Calculated properties

| formula | symmetry | case | functional | remark | volume per atom [A^3/atom] | measured |
|---|---|---|---|---|---|---|
| FeAlNAs | P3m1 | - | PET-OMat-S (machine-learned potential) | not the ground state | 15.8 | - |
| Ga2Al2SbAs3 | Cm | biaxially strained by +2.25% in the (010) plane | PBE | - | 26.0 | - |
| Sr2SnNbO6 | P4/mmm | - | PBE | - | 13.9 | - |
| CdHgSeTe | P3m1 | - | PBEsol | - | 31.7 | - |
| ordered NbAs0.375P0.625 | Cm | - | PET-OMat-S (machine-learned potential) | - | 16.8 | - |
| MgHgO2 | Cm | - | PBE | - | 15.0 | - |
| ilmenite TiFeO3 | R-3 | under uniaxial strain of +2% in the [0001] direction | PBEsol | - | 10.2 | unstrained TiFeO3 (R-3): volume 10.53 Å³/atom (diffraction) |
| In3GaSe2S2 | P3m1 | biaxially strained by +3% in the (0001) plane | PBE+D3(BJ) | - | 27.7 | - |